Computed values

compound; symmetry; functional; remark; result; measured
BaPd3Sb2; C2/m; r²SCAN+rVV10; -; "plasma frequency anisotropy ωp,mid/ωp,max along the principal axes 0.56; total solar absorptance of a smooth, flat surface 46 %; T_vis (daylight, 200 nm thick film) 0.00 %; plasmonic quality factor −ε1/ε2 at 555 nm 0.12; R at 555 nm 45 %; 555 nm reflectivity contrast between light polarizations 7 points"; -
TaGe2; P6222; linear response in r²SCAN; -; e-ph coupling parameter λ from the r²SCAN meta-GGA 0.61; -
Ti3B4; Immm; r2SCAN; -; "inverse absorption coefficient α⁻¹ at 30.4 nm from time-dependent density functional theory 11.3 nm; inverse absorption coefficient α⁻¹ at 58.4 nm from time-dependent density functional theory 9.3 nm; reflectance at a wavelength of 30.4 nm from time-dependent density functional theory 1.15 %; reflectance at a wavelength of 58.4 nm from time-dependent density functional theory 30.8 %"; -
CaMg6MnO8; P4/mmm; r²SCAN+U; without scattering by spins; "κL along a at 300 K (BTE, r2SCAN+U) 14.47 W/mK; lattice contribution to the thermal conductivity along b at 300 K (Peierls–Boltzmann equation, r2SCAN with a Hubbard U correction) 14.47 W/mK; κL along c at 300 K (r2SCAN+U, phonon BTE) 13.99 W/mK; maximum directional κL at 300 K from the r2SCAN+U phonon Boltzmann transport equation 14.47 W/mK; average κL at 300 K without isotope scattering (r2SCAN+U, phonon BTE) 14.47 W/mK"; -
Na2ZnGeO4; Pc; r²SCANh; -; mean atomic volume 13.1 Å^3/atom; volume = 13.26 Å³/atom (diffraction)
Cs2Mg3SnP4; Cm; HSEsol, of the electrons alone, at long wavelengths; -; "optical anisotropy Δn 0.304; optical refractive index 2.553"; -
La3YSe6; R-3; r²SCAN+rVV10; -; computed lowest direct bandgap 2.70 eV; -
MoGeAs; C2/m; r2SCAN; -; E_form -0.18 eV per atom; -